DFT results

Lu3Sc in P63/mmc by GGA-PBEsol -> formation energy 0.01 eV/atom
ZnAlAsS in R3m, (01-18) surface by r²SCAN+rVV10 -> surface energy 0.84 J/m2
Dy2Pd2Ga in C2/c, no. 15 by isotropic Eliashberg theory in r²SCAN -> superconducting temperature by isotropic Eliashberg theory in r2SCAN 0.6 K
ZnGa2O4 spinel by r²SCAN -> lattice thermal conductivity along a at 300 K by the Boltzmann equation in r2SCAN 23.68 W/(m K), lattice thermal conductivity along b at 300 K by the Boltzmann equation in r2SCAN 23.68 W/(m K), lattice thermal conductivity along c at 300 K by the Boltzmann equation in r2SCAN 23.68 W/(m K), free path beyond which half of the heat is carried at 300 K by the Boltzmann equation in r2SCAN 182.7 nm, mean lattice thermal conductivity with one isotope of each element at 300 K by the Boltzmann equation in r2SCAN 24.06 W/(m K), share of the heat-carrying phonons' scattering that is by four-phonon collisions at 300 K by the Boltzmann equation in r2SCAN 4.6 % [experiment: thermal conductivity 22.1 W/(m K) (single crystal, 295 K, laser flash diffusivity), thermal conductivity 22.13 W/(m K) (spinel, single crystal, 298 K)]
Hf3AlO in Cmcm, no. 63 by r²SCAN -> volume 16.5 Å³/atom
Nd4AsTe3 in Cmmm, wavelength: 800, thickness: 10 by PBEsol, for the best-conducting or the mean polarisation (remark: above a zero of ε1 at 1.66 eV that is too damped to count) -> energy of the lowest plasmon for the best-conducting or the mean polarisation 15.14 eV
BiZn2VO6 in P-1, no. 2 by r²SCAN -> static dielectric constant 14.8
Mn5ZnGa4 in P4/mmm, no. 123 by r²SCAN (remark: the magnetic order is undecided) -> magnetic moment 0.34 μB/atom
Ba8ZrNb19O36 in P4/mmm, no. 123 by r²SCAN -> redness a* less yellowness b* -16
AlZr4N3 in P6_3/mmc, no. 194 by r²SCAN -> phonon-limited resistivity at 300 K along the best direction in r2SCAN, with any correction for spin-orbit coupling 57.93 μΩ cm
Ni2GaS3 in Cc, no. 9 by r²SCAN -> depth of absorption at 30.4 nm by TDDFT 51.0 nm, depth of absorption at 58.4 nm by TDDFT 13.6 nm, reflectance at 30.4 nm by TDDFT 0.28 %, reflectance at 58.4 nm by TDDFT 10.2 %
Mg30CrVO32 in P4/mmm, no. 123 by r²SCAN+U (remark: the magnetic order is undecided) -> magnetic moment 0.02 μB/atom